Computed values

Task: estimate the r²SCAN result for Ga3B3P2Sb4 (space group Cm, #8) (remark: doubtful: the gap is so narrow that the bands may be inverted).
Answer: reciprocal of the direction-averaged inverse hole effective mass 0.166 mₑ

Q: What does HSE06+D3 give for C7H8N4S (space group P2_1, #4) (2 GPa)?
A: The density is 1.701 g/cm³, the ⟨dNN⟩ is 1.186 Å, the shortest H nearest-neighbour distance is 1.025 Å, the longest center-to-vertex distance in the H coordination polyhedron is 1.091 Å and the ΔV/V is -13.04 %.

Q: What does SevenNet-l3i5+D3(BJ) (machine-learned potential) give for Xe (space group Fm-3m, #225)?
A: The bulk modulus B0 is 7 GPa.
Experimentally, Xe (fcc, Fm-3m) has a bulk modulus of 3.6 GPa.

Q: What does LDA give for C10Br8N2 (space group P2_1/c, #14)?
A: The effective mass of electrons is 2.34 mₑ.

Task: estimate the PBEsol result for LiBi2NbO6 (space group P2_1/c, #14) (remark: doubtful).
Answer: reciprocal of the direction-averaged inverse hole effective mass 0.985 mₑ

Q: What does PBEsol+SOC give for GdMn2Si2 (space group I4/mmm, #139)?
A: The net spin moment is 2.06 Bohr magnetons per atom.
In the lab, it shows a saturation moment per atom of 0.9 μB (tetragonal ThCr2Si2-type, 5 K, vibrating sample magnetometry).

Q: What does r²SCAN give for Ir3Si (space group I4/mcm)?
A: The mean atomic volume is 13.8 Å^3/atom.

Task: estimate the PBEsol result for NaScAg2Cl6 (space group R3, #146) (1.5 GPa) (remark: doubtful).
Answer: effective mass of electrons 2.54 mₑ